Simulation summary

Compound  Symmetry  System  Functional  Result  lab value
B1 hafnium(III) nitride  -  +1.6% uniaxial strain along [110]  DFT-PBEsol  ρ 13.92 g cm⁻³; mean nearest-neighbor separation 2.247 Å; distance from hafnium to the closest atom in its first coordination shell 2.247 Å; longest center-to-vertex distance in the Hf coordination polyhedron 2.261 Å; mean lateral strain ε_lat -0.444 %  unstrained HfN (Fm-3m): density = 14 g/cm³ (theoretical density)
tetragonal NaAgBr2  P4/mmm, #123  -  DFT-PBEsol  ρ 5.037 g cm⁻³; mean nearest-neighbor separation 2.881 Å; average distance d_avg from Ag to the 6 nearest atoms 2.883 Å; average distance d_avg from Na to the 6 nearest atoms 2.883 Å  -
rhombohedral HfTiSi  R3m, #160  -  DFT-PBEsol  ρ 7.583 g cm⁻³; mean nearest-neighbor separation 2.493 Å; length of lattice vector a 3.620 Å; unit-cell edge length c 14.73 Å; mean distance between the silicon site and the 6 closest atoms 2.519 Å  -
tetragonal TaW  P4/mmm, #123  3 + 3 superlattice  DFT-PBEsol  ρ 18.31 g cm⁻³; mean nearest-neighbor separation 2.768 Å; length of lattice vector a 3.199 Å; unit-cell edge length c 9.701 Å; average distance d_avg from W to the 8 nearest atoms 2.754 Å; average distance d_avg from Ta to the 8 nearest atoms 2.807 Å  -
tetragonal ScAl2In  P4/mmm, #123  -  DFT-PBEsol  ρ 4.794 g cm⁻³; mean nearest-neighbor separation 2.964 Å; average distance d_avg from Al to the 12 nearest atoms 2.969 Å; average distance d_avg from In to the 12 nearest atoms 2.969 Å  -
BP  P-6m2  -  rev-vdW-DF2  ρ 2.159 g cm⁻³; mean nearest-neighbor separation 1.854 Å; length of lattice vector a 3.212 Å; unit-cell edge length c 7.194 Å; mean distance between the phosphorus site and the 3 closest atoms 1.854 Å  BP (F-43m): density = 2.9 g/cm³
tetragonal KCuTe  P4/nmm, #129  -  DFT-PBEsol  ρ 4.854 g cm⁻³; mean nearest-neighbor separation 2.917 Å; length of lattice vector a 4.523 Å; unit-cell edge length c 7.702 Å; mean distance between the copper site and the 4 closest atoms 2.685 Å  -
Si3C  P-4m2  -  DFT-PBEsol  ρ 2.744 g cm⁻³; mean nearest-neighbor separation 2.051 Å; average distance d_avg from Si to the 4 nearest atoms 2.175 Å; average distance d_avg from C to the 4 nearest atoms 1.976 Å  -
hexagonal cadmium(II) selenide  P6_3/mmc, #194  -  DFT (r2SCAN)  ρ 6.806 g cm⁻³; mean nearest-neighbor separation 2.858 Å; length of lattice vector a 4.022 Å; unit-cell edge length c 6.667 Å; minimum nearest-neighbour distance for Cd 2.858 Å  CdSe (P63mc): density = 5.66 g/cm³
HfTiH4  P4/mmm  -  DFT-PBEsol  ρ 8.228 g cm⁻³; mean nearest-neighbor separation 1.944 Å; average distance d_avg from Ti to the 8 nearest atoms 1.932 Å; average distance d_avg from Hf to the 8 nearest atoms 2.003 Å  -
cubic Mg3CdSe4  P-43m, #215  -  DFT-PBEsol  ρ 3.905 g cm⁻³; mean nearest-neighbor separation 2.578 Å; length of lattice vector a 5.973 Å; mean distance between the cadmium site and the 4 closest atoms 2.638 Å  -
rock-salt zirconium(III) nitride  -  -1.5% biaxial strain in the (001) plane  DFT-PBEsol  ρ 7.592 g cm⁻³; mean nearest-neighbor separation 2.242 Å; distance from zirconium to the closest atom in its first coordination shell 2.242 Å; longest center-to-vertex distance in the Zr coordination polyhedron 2.290 Å; lattice strain Δd/d0 of the (001) planes 0.597 %  unstrained ZrN (Fm-3m): density = 7.18 g/cm³
Heusler TiPd2Al  -  -  DFT-PBEsol  ρ 8.101 g cm⁻³; mean nearest-neighbor separation 2.675 Å; length of lattice vector a 6.179 Å; mean distance between the titanium site and the 8 closest atoms 2.675 Å  -
3C-carborundum  F-43m, #216  +0.8% uniaxial strain along [110]  DFT-PBEsol  ρ 3.186 g cm⁻³; mean nearest-neighbor separation 1.890 Å; distance from silicon to the closest atom in its first coordination shell 1.890 Å; longest center-to-vertex distance in the Si coordination polyhedron 1.896 Å; mean lateral strain ε_lat -0.129 %  unstrained SiC (β, F-43m): density = 3.2 g/cm³ (powder)
AgCuIn2  P-3m1  -  DFT-PBEsol  ρ 8.270 g cm⁻³; mean nearest-neighbor separation 2.662 Å; length of lattice vector a 4.196 Å; unit-cell edge length c 5.280 Å; mean distance between the indium site and the 6 closest atoms 2.763 Å  -
TiAgRu2  I-4m2  -  DFT-PBEsol  ρ 10.30 g cm⁻³; mean nearest-neighbor separation 2.714 Å; length of lattice vector a 3.839 Å; unit-cell edge length c 7.833 Å; mean distance between the ruthenium site and the 12 closest atoms 2.733 Å  -
cubic sodium monoxide  Fm-3m, #225  -2% uniaxial strain along [001]  DFT-PBEsol  ρ 2.455 g cm⁻³; mean nearest-neighbor separation 2.388 Å; distance from sodium to the closest atom in its first coordination shell 2.388 Å; longest center-to-vertex distance in the Na coordination polyhedron 2.388 Å; mean lateral strain ε_lat 0.323 %  unstrained Na2O (Fm-3m): density = 2.36 g/cm³
hexagonal AuLi  P6_3/mmc, #194  -  DFT-PBEsol  ρ 9.377 g cm⁻³; mean nearest-neighbor separation 2.644 Å; length of lattice vector a 3.953 Å; unit-cell edge length c 5.338 Å; mean distance between the lithium site and the 6 closest atoms 2.644 Å  -
perovskite potassium metatantalate  -  -2.4% biaxial strain in the (001) plane  DFT (r2SCAN)  ρ 7.256 g cm⁻³; mean nearest-neighbor separation 2.125 Å; distance from potassium to the closest atom in its first coordination shell 2.758 Å; longest center-to-vertex distance in the K coordination polyhedron 2.805 Å; lattice strain Δd/d0 of the (001) planes 0.922 %  unstrained KTaO3 (perovskite type, Pm-3m): density = 7.013 g/cm³ (X-ray cell volume)
cubic caesium auride  Pm-3m, #221  +1.6% biaxial strain in the (110) plane  DFT-PBEsol  ρ 7.495 g cm⁻³; mean nearest-neighbor separation 3.590 Å; distance from gold to the closest atom in its first coordination shell 3.590 Å; longest center-to-vertex distance in the Au coordination polyhedron 3.652 Å; lattice strain Δd/d0 of the (110) planes -0.991 %  unstrained CsAu (CsCl type, Pm-3m): density = 7.065 g/cm³
cubic La4AsP3  Pm-3m, #221  -  DFT-PBEsol  ρ 5.533 g cm⁻³; mean nearest-neighbor separation 3.005 Å; length of lattice vector a 6.010 Å; average distance d_avg from P to the 6 nearest atoms 3.005 Å; average distance d_avg from As to the 6 nearest atoms 3.005 Å  -
SnN3  R-3m  -  DFT-PBEsol  ρ 6.107 g cm⁻³; mean nearest-neighbor separation 1.673 Å; length of lattice vector a 6.428 Å; unit-cell edge length c 7.328 Å; mean distance between the nitrogen site and the 2 closest atoms 1.439 Å  -
CaAl2Ge2  P-3m1  -  DFT-PBEsol  ρ 3.760 g cm⁻³; mean nearest-neighbor separation 2.629 Å; length of lattice vector a 4.164 Å; unit-cell edge length c 7.037 Å; mean distance between the germanium site and the 4 closest atoms 2.556 Å  a = 4.176, c = 7.177 Å (293 K, diffraction)
CsCl-type RuSi  Pm-3m  -  DFT-PBEsol  ρ 8.703 g cm⁻³; mean nearest-neighbor separation 2.520 Å; length of lattice vector a 2.910 Å; average distance d_avg from Si to the 8 nearest atoms 2.520 Å  density = 8.5 g/cm³ (β, B2), a = 2.909 Å (CsCl type)